Calculated properties

[DFT (PBEsol)] Ba₂Tl₂O₅ (space group #46): E_f = -1.69 eV per atom
[PET-MAD-S 1.6 (machine-learned potential)] Zr₃V₃Ir₂ (space group #25) (remark: without LO-TO splitting): highest phonon wavenumber at q = 0 (without LO–TO splitting) = 284 1/cm
[DFT (PBEsol)] WC (space group #194): density of electronic states g(E) within roughly 0.2 eV on either side of the Fermi level = 0.527 states/eV per atom
[HSE12] Fe₆IrSi (space group #166): magnetic moment per atom = 2.40 μ_B/atom
[MS0] Fe₅Ga (space group #12), ferromagnetic configuration (remark: doubtful: it includes the strain energy of another functional's geometry): E_f = -0.14 eV per atom
[DFT (r2SCAN)] Sc₆YGaN₈ (space group #5): density = 4.802 g/cm³, ⟨dNN⟩ = 2.220 Å, a = 11.13 Å, lattice constant b = 6.426 Å, unit-cell edge length c = 5.544 Å, β (conventional cell) = 109.4 °
[HSE06+D3] C₁₄H₈Fe₂N₆O₄S₄ (space group #2), P = 8 GPa: cell volume per atom = 9.9 Å^3/atom [expt.: C14H8Fe2N6O4S4 (P-1) at ambient pressure: volume 12.81 Å³/atom (273 K, diffraction)]
[DFT (PBEsol)] Mg₂Pb₃S₃Se₂ (space group #44), P = 4 GPa: cell volume per atom = 22.3 Å^3/atom
[hybrid DFT (HSE06)] Pt2Sn5 (space group R-3m): bulk modulus = 89 GPa
[DFT (PBEsol)] EuCo₄P₃ (space group #123), -2% (001) biaxial strain: cell volume per atom = 13.0 Å^3/atom
[revTPSS] NaLiBeGeSe₄ (space group #82), uniaxial strain ε = +1% along [001]: cell volume per atom = 23.3 Å^3/atom
[SevenNet-0 (machine-learned potential)] UO₃ (space group #221): cell volume per atom = 18.0 Å^3/atom [expt.: volume 18.06 Å³/atom (diffraction)]
[DFT (r2SCAN)] La₂MoO₂ (space group #139) (remark: doubtful: a missing or small moment may come from starting with too little spin, or none): E_f = -1.57 eV per atom
[hybrid DFT (HSE06)] LaTa₂Si₂C (space group #123): theoretical bandgap = 0.00 eV
[PET-MAD-S 1.6 (machine-learned potential)] YLuSb (space group P4/nmm): cell volume per atom = 27.4 Å^3/atom
[PET-OMat-S (machine-learned potential)] MgTi₂O₄ (space group #63): cell volume per atom = 10.0 Å^3/atom
[DFT (PBEsol)] MoCo₃SiGe₃ (space group #1), P = 7.5 GPa: cell volume per atom = 12.3 Å^3/atom
[hybrid DFT (HSE06)] PbBiSe₂F (space group #129), lattice parameters set to BaBiSe₂F values: theoretical bandgap = 1.24 eV
[r2SCAN+D3(BJ)] In₂Sb₂S₃Te₃ (space group #10): cell volume per atom = 27.4 Å^3/atom
[DFT-LDA] TiMo₂CrN₄ (space group #156) (remark: doubtful: it includes the strain energy of another functional's geometry): E_f = -1.09 eV per atom
[DFT (PBEsol)] KH3NBr (space group P21): cell volume per atom = 20.2 Å^3/atom
[DFT (PBEsol)] GeO₂ (space group #182): theoretical Eg^dir = 3.396 eV [expt.: GeO2 (rutile, P42/mnm): band gap 4.68 eV]
[DFT (r2SCAN)] Ru₂Cu₇Al₃ (space group #119), +2% (001) biaxial strain: strain perpendicular to the (001) plane = -3.403 %
[Hartree-Fock] BaCaNH (space group #186), uniaxial ε_[0001] = +2.4%, ε⊥ = 0 (remark: doubtful: the step to a band edge, which was taken from another method's bands, may not hold here): theoretical Eg^dir = 8.812 eV